Calculated properties

NaIr2Ge2 in I4/mmm by r²SCAN → density 10.40 g/cm³, cohesive energy 5.02 eV/atom, states at Fermi level 0.43 per eV per atom
LaCuTe in Pnma by r²SCAN → formation energy -0.99 eV/atom
Ca₂F₄Sb in P3̄m1, compare: mixture by PBEsol against the same mixture → energy in PBEsol above the mixture of its competing phases 50 meV per atom
ITeTi in P3̄m1 by rev-vdW-DF2 → formation energy -0.70 eV/atom
As₂BeFeRb in Pmmn by r²SCAN+rVV10 → volume 21.4 Å³/atom
elpasolite F₆K₂NaRh in Fm3̄m by GGA-PBE → density 3.43 g/cm³, energy above competing phases -59 meV/atom, cohesive energy 3.93 eV/atom [experimental value: density 3.57 g/cm³ (elpasolite, powder)]
Be3BN3 in P63/mmc by r²SCAN → formation energy -1.09 eV/atom
Fe₂Li₂NiO₅ in C2/c by r²SCAN+U → largest atomic moment 3.95 μB, magnetisation 0.00 T, lead of parallel spins over the best other order -133 meV per magnetic atom
silicon diphosphate (SiP₂O₇) in P6₃/m by GGA-PBE → formation energy -2.27 eV/atom
K2HgF6 in Fm-3m by r²SCAN → magnetic moment 0.00 μB/atom
InSbTi₆ in Pm3̄ by GGA-PBE → calculated band gap 0.00 eV
Li3AlF6 in R3 by DD-r²SCANH → calculated band gap 15.12 eV
Mn₃O₈Pb₂ in C2/m by r²SCAN+U → magnetic moment 0.69 μB/atom
BCaRh in P6₃/mmc by r²SCAN → magnetic moment 0.00 μB/atom
MgNa₂O₄Th in P2/m by r²SCAN → formation energy -2.75 eV/atom
BiCdIO₂ in Amm2 by an optimally tuned hybrid with spin-orbit coupling → calculated band gap 2.88 eV [experimental value: BiCdIO2 (alloy, I4/mmm): band gap 2.52 eV (nanostructure, optical absorption edge)]